| compound | symmetry | method | V/N [Å³ per atom] | measured |
|---|---|---|---|---|
| double perovskite Ca$_{3}$O$_{6}$W | - | r2SCAN | 12.8 | volume = 12.91 Å³/atom (diffraction) |
| Al$_{3}$Ni$_{2}$Th | P6/mmm | r2SCAN | 16.4 | - |